First-principles data

Within GGA-PBE, a (111)-oriented surface of nickel (Ni) (film thickness 12.2 Å) is found to have a density of states within about 0.2 eV of the Fermi level of 1.802 states/eV per atom, a spin polarisation near the Fermi level of -80.89 % and a largest spin moment on one atom of 0.673 μB.
The Al_Si defect in ordered Ge0.75Si0.25 in R3m, no. 160 (1 out of 7) was studied in GGA-PBEsol, where its lattice constant a equals 3.975 Å, its lattice constant c equals 19.60 Å, its mean distance from the doped site to its 4 nearest neighbours equals 2.466 Å and its change in volume per atom equals 0.789 %.
The B_C defect (site 3 of 6) in NbSi5C6 in P3m1, no. 156 (4.17% B-doped) was studied in DFT-LDA, where its density of states within about 0.4 eV of the Fermi level equals 0.169 states/eV per atom.
Within r²SCAN, ordered W0.5Mo0.5Si2 in Cmmm, no. 65 is found to have a volume of 13.4 Å³ per atom.
The (11-20) surface of ScCuS2 in P3m1 (9.4 Å film) was studied in GGA-PBE, where its surface energy equals 0.60 J/m².
Within PET-MAD-S 1.6 (machine-learned potential), a (11-20)-oriented surface of BiSnCuAu in P3m1, no. 156 (film thickness 4.4 Å) is found to have a surface energy of 0.57 J/m².
The V_Se^{0} defect (3-fold site) in laitakarite (Bi4Se3) (28 atoms/cell) was studied in PBE0, where its calculated widest gap near the Fermi level equals 0.639 eV and its calculated gap between filled and empty levels equals 0.639 eV.
A (111)-oriented surface of bcc gold (film thickness 3.7 Å) was studied in WC, where its density of states within about 0.2 eV of the Fermi level equals 0.410 states/eV per atom.
Within GGA-PBE, the Cu_i^{0} defect in CuAuO in Cmme, no. 67 (24 atoms/cell) (remark: doubtful) is found to have a net spin moment of the cell of 0.019 μB and a largest spin moment on one atom of 0.002 μB.
ordered Mg0.5Zn0.5Se in P-4m2, no. 115 was studied in PET-OMAD-S (machine-learned potential), where its volume equals 24.2 Å³ per atom.
Within GGA-PBE, a 2D sheet of TiZrHfSe6 is found to have a lattice constant a of 6.431 Å and a height between the outermost atoms of 3.130 Å.
Within SevenNet-0 (machine-learned potential), scandium aluminate (ScAlO3) in C2/m, no. 12 is found to have a volume of 11.6 Å³ per atom. In the lab, ScAlO3 (Pnma) shows a volume of 9.30 Å³/atom (283 K, diffraction).
Within SevenNet-0 (machine-learned potential), O substituting for N (site 1 of 3) in Hf3Ti2N5 in C2/m (1 in 15) is found to have a substitution energy of -1.12 eV.
Within RPBE, a (11-20)-oriented surface of tungsten dinitride (WN2) in P63/mmc, no. 194 (film thickness 8.8 Å) (remark: doubtful: it includes the strain energy of another functional's geometry) is found to have a surface energy of 3.09 J/m².
A (0001)-oriented surface of indium sulphide (In2S3) in R-3c, no. 167 (film thickness 11.7 Å) was studied in HSE06@PBE, where its ionization potential equals 7.40 eV.
Within DFT-LDA, a (101)-oriented surface of dizirconium silicide (Zr2Si) in I4/mcm, no. 140 (film thickness 6.2 Å) is found to have a calculated band gap of 0.00 eV. Measurements on bulk Zr2Si (tetragonal, I4/mcm) find a band gap of 0 eV (metallic, no gap).
Within GGA-PBE, a slab model of the (100) surface of ordered NiGe0.5Si0.5 (thickness ≈ 9 Å, Ti substituted for the outermost Ge) is found to have a work function of 3.80 eV.
Within r2SCAN+rVV10, CdK4P2 in R-3m, no. 166 is found to have a calculated widest gap near the Fermi level of 1.096 eV and a calculated gap between filled and empty levels of 1.096 eV.
A (001)-oriented surface of ordered Ge0.25Si0.75 in P2/m, no. 10 (film thickness: 20.1 Å, termination: H) was studied in MACE-MPA-0 (machine-learned potential), where its surface energy relative to the bulk and H2 molecules equals 0.115 J/m².
Within GGA-PBE, B4PN3 in P-43m, no. 215 is found to have a Vickers hardness (empirical estimate) of 39.44 GPa, a longitudinal speed of sound in a polycrystal of 13.85 km/s, a transverse speed of sound in a polycrystal of 8.949 km/s and an elastic Debye temperature of 1501 K.
Within GGA-PBEsol, cotunnite-type lead difluoride is found to have an energy of formation of -2.31 eV per atom. In the lab, it shows a formation enthalpy of -677 kJ/mol (orthorhombic).
Within DFT-LDA, a (001)-oriented surface of manganese(II) selenide (MnSe) in Fm-3m, no. 225 (film thickness 5.1 Å) is found to have a net moment of 2.03 μB per atom.
GeSi5 in Imm2, no. 44 was studied in r²SCAN, where its volume equals 20.5 Å³ per atom.
Within optB88-vdW, a (010)-oriented surface of CrTi3N4 in C2/m, no. 12 (film thickness 5.9 Å) is found to have a density of states within about 0.2 eV of the Fermi level of 0.480 states/eV per atom, a spin polarisation near the Fermi level of -10.02 % and a largest spin moment on one atom of 2.476 μB.
A 2D sheet of α-lead monoxide in P4/nmm, no. 129 (2-layer stack) was studied in r²SCAN, where its calculated band gap equals 2.38 eV. Measurements on bulk PbO (α-PbO litharge, tetragonal, P4/nmm) find a band gap of 1.92 eV.
The (0001) surface of dhcp Al in P63/mmc (4.7 Å film) was studied in PBEsol+D3(BJ), where its work function equals 4.17 eV. Measurements on Al (phase not stated) find a work function of 4.28 eV (polycrystal or average over low-index faces).
A (100)-oriented surface of ordered Ga0.5Al0.5P in Pmn21, no. 31 (film thickness 3.8 Å) was studied in rSCAN (remark: doubtful: it includes the strain energy of another functional's geometry), where its surface energy equals 0.73 J/m².
Within GGA-PBEsol, the B_Ge defect (next to 2 S and 2 Se) in ordered GeS0.5Se1.5 in C2, no. 5 (1 out of 12) is found to have a lattice constant a of 7.970 Å, a lattice constant b of 9.490 Å, a lattice constant c of 7.956 Å, a mean distance from the doped site to its 4 nearest neighbours of 1.989 Å and a change in volume per atom of -3.511 %.
Within GGA-PBEsol, the (100) surface of BaCu2PAs in I4mm (8.2 Å film) is found to have a calculated band gap of 0.00 eV.
Within PET-OMAD-S (machine-learned potential), SnCu2Ag in P21/m, no. 11 is found to have a bulk modulus of 105 GPa.
A (100)-oriented surface of ordered Ga0.8Al0.2Sb in Imm2, no. 44 (film thickness 8.7 Å) was studied in PET-MAD-S 1.6 (machine-learned potential), where its surface energy equals 0.59 J/m².
Within SevenNet-0 (machine-learned potential), ordered Sc0.6In0.2Ga0.2N in Cm, no. 8 is found to have a volume of 11.5 Å³ per atom.